DFT results

Hf4BN3 (space group Pm-3m) was studied in r2SCAN+SOC, where its DOS within ~0.2 eV of EF equals 0.259 states/eV per atom.
Rb2Li2OBr2 (space group I4/mmm) was studied in hybrid DFT (HSE06), where its formation energy from the elements equals -1.57 eV per atom.
nickel sulfide (NiS2) (space group Pnnm) (at the lattice parameters of NiSe2) was studied in DFT (r2SCAN), where its average nearest-neighbor distance equals 2.240 Å and its average of the 4 shortest interatomic distances from the S site equals 2.410 Å.
titanium hafnium copper germanide (TiHfCu2Ge4) (space group P4mm) (at the lattice parameters of TiTaCu2Ge4) was studied in DFT-PBEsol, where its DOS within ~0.2 eV of EF equals 0.436 states/eV per atom.
Within hybrid DFT (HSE06), BaCaBi2O4I2 (space group Amm2) (ε_biax = +1% in the (001) plane) is found to have a calculated Eg of 3.80 eV.
Within DFT (r2SCAN), Hf2ZrNi (space group P4/mmm) is found to have an intrinsic resistivity at 300 K of 48.6 μΩ-cm.
barium tin arsenide (BaSnAs) (space group P2_1/m) was studied in DFT (r2SCAN) (remark: doubtful), where its DOS within ~0.2 eV of EF equals 0.446 states/eV per atom.
Within PBE0, strontium tungsten oxide (SrWO4) (space group P2/c) is found to have a calculated Eg of 5.44 eV.
Within PBEsol+D3(BJ), PbZn3TeSSe2 (space group Cm) is found to have an atomic volume of 24.0 Å^3/atom.
Al4As3Bi (space group P-43m) was studied in hybrid DFT (HSE06), where its calculated Eg equals 1.00 eV.
intermetallic Pd7Li (space group Fm-3m) (at the lattice parameters of Pd7Ni) was studied in DFT-PBEsol, where its calculated Eg equals 0.00 eV.
Within hybrid DFT (HSE06), calcium tantalum niobium nitride (Ca4TaNbN6) (space group C2) is found to have a calculated Eg of 2.14 eV.
Within DFT-PBEsol, Ba2IrCu (space group R3m) (at 2 GPa) (remark: without LO-TO splitting) is found to have a top zone-centre optical mode of 210 cm^-1.
Within AM05, scandium aluminum germanide (Sc3Al4Ge2) (space group P-62m) is found to have a DOS within ~0.2 eV of EF of 0.499 states/eV per atom.
Within DFT (r2SCAN), tetragonal PbTiO3 (space group P4mm) (remark: doubtful: two programs disagree under PBEsol) is found to have a static dielectric constant κ of 39.9. Measurements on it find a static permittivity of 200 (ceramic, approximate).
Within PET-OMat-S (machine-learned potential), BeHgGe2As4 (space group I-42m) is found to have a C44 of 43.67 GPa, a Poisson's ratio (Voigt–Reuss–Hill average) of 0.256, a speed of sound (longitudinal, polycrystalline) of 4.255 km s⁻¹, a transverse elastic wave velocity in the polycrystal of 2.438 km s⁻¹ and a Debye temperature from elastic constants of 282.8 K.
Within evGW0@r2SCAN, magnesium mercury zinc telluride (MgHg2ZnTe4) (space group P3m1) (+3.38% shear deformation between [11-20] and [0001]) is found to have a calculated minimum vertical band gap of 0.878 eV.
Within SevenNet-l3i5 (machine-learned potential), MgAgSe2O6 (space group C2/m) is found to have an atomic volume of 15.8 Å^3/atom.
Within QSGW, strontium calcium oxide (Sr2CaO3) (space group P-3m1) (ε_biax = -1% in the (0001) plane) is found to have a calculated minimum vertical band gap of 6.886 eV.
Within MACE-MPA-0 (machine-learned potential), C40 CrSi2 (space group P6_222) (uniaxial [11-20] strain of +4.5%, laterally clamped) (remark: without LO-TO splitting) is found to have a top zone-centre optical mode of 397 cm^-1. Experimentally, unstrained CrSi2 (P6422) has a highest zone-centre phonon of 456 cm⁻¹ (single crystal, 295 K, circularly polarised Raman).
intermetallic MgAg2Al2 (space group C2/m) (ε_biax = +2.4% in the (001) plane) was studied in DFT (r2SCAN), where its lowest Γ-point phonon frequency excluding acoustic modes (imaginary reported as negative) equals 67.16 cm^-1.
BaAgO2 (space group Cmmm) (on the lattice of SrAgO2) was studied in hybrid DFT (HSE06), where its DOS within ~0.2 eV of EF equals 0.121 states/eV per atom.
Within DFT-PBEsol, LaRu2Si2N (space group I4/mmm) is found to have a DOS within ~0.4 eV of EF of 0.387 states/eV per atom.
Within DFT (r2SCAN), zirconium titanium platinum silicide (ZrTi2Pt3Si3) (space group P3m1) (ε_biax = +2% in the (0001) plane) is found to have a unit-cell parameter a of 4.285 Å, a c-axis length of 10.19 Å, a mass per unit volume of 8.779 g cm⁻³, an average nearest-neighbor distance of 2.535 Å, a minimum distance from Zr to its nearest neighbors of 2.640 Å and a maximum first-shell Zr–neighbour separation r_max of 2.657 Å.